| Formula | Space group | System | Theory | Volume [Å³/atom] | measured |
|---|---|---|---|---|---|
| Cd₄MgSc₃ | No. 123 | - | DFT-r2SCAN | 21.5 | - |
| InCuTeS | No. 24 | - | HSE06+D3 | 24.6 | - |
| AgHg2GaTe4 | I-42m | - | DFT-r2SCAN | 33.0 | - |
| Al₂Ni₆Gd₃ | No. 229 | - | DFT-r2SCAN | 16.1 | volume = 16.43 Å³/atom (diffraction) |
| Mg2NiTa2O8 | C2/c | - | DFT-r2SCAN | 10.9 | - |
| SnAg₃Pd₆ | No. 10 | - | DFT-r2SCAN | 16.0 | - |
| NiZnAl4 | P4/mcc | - | DFT-r2SCAN | 14.7 | - |
| BaPd3Ge | Imma | - | DFT-r2SCAN | 21.8 | - |
| WNbSe₄ | No. 59 | - | rev-vdW-DF2 | 21.2 | - |
| iron germanium telluride (Fe₃GeTe₂) | No. 194 | - | DFT-r2SCAN | 20.2 | - |
| Heusler Rh2MnSn | Fm-3m | - | DFT-r2SCAN | 15.3 | volume = 15.27 Å³/atom (diffraction) |
| GaY₃O₆ | No. 148 | no spin | DFT-r2SCAN | 13.4 | - |
| Nd2CoS | Cmcm | - | DFT-r2SCAN | 24.1 | - |
| tetragonal diruthenium trisilicide | - | - | DFT-r2SCAN | 13.7 | volume = 13.47 Å³/atom (diffraction) |
| PdTh₂ | No. 140 | - | DFT-r2SCAN | 26.6 | volume = 26.55 Å³/atom (diffraction) |
| Mn₂NaCl₆ | No. 12 | - | DFT-r2SCAN | 23.6 | - |
| Zr2Al3 | Fdd2 | - | DFT-r2SCAN | 18.6 | - |
| ordered CdSnAs₀.₅P₁.₅ | No. 5 | - | DFT-HSE06 | 26.2 | - |
| Ag₃Er₂CsTe₅ | No. 63 | - | HSEsol | 30.0 | volume = 30.75 Å³/atom (293 K, diffraction) |
| Mn4H7 | P-43m | - | r2SCAN+rVV10 | 6.7 | - |
| NiCo | No. 166 | - | DFT-r2SCAN | 10.6 | - |
| Li₂Cr₂P₃O₁₂ | No. 2 | - | r2SCAN+rVV10 | 11.2 | - |
| BiRb₃O₄ | No. 161 | - | DFT-r2SCAN | 22.1 | - |
| FeMg₄O₅ | No. 12 | - | r2SCAN+U | 9.5 | - |
| Pb₂Se₃ | No. 164 | - | optB86b-vdW | 27.9 | - |
| PtNaKTe₂ | No. 36 | - | r2SCAN+rVV10 | 30.9 | - |
| Ga₃Ca₃SbSi₂O₁₄ | No. 150 | - | r2SCANh | 12.3 | - |
| Pb₃La₇O₂ | No. 65 | - | DFT-r2SCAN | 27.4 | - |
| beta-InSe | P63/mmc | - | optB86b-vdW | 29.9 | - |
| InZnAsTe | No. 160 | - | DFT-r2SCAN | 28.6 | - |
| BeCa₂N₂ | No. 139 | - | DFT-r2SCAN | 14.4 | - |
| CoScP | No. 62 | - | DFT-r2SCAN | 13.7 | - |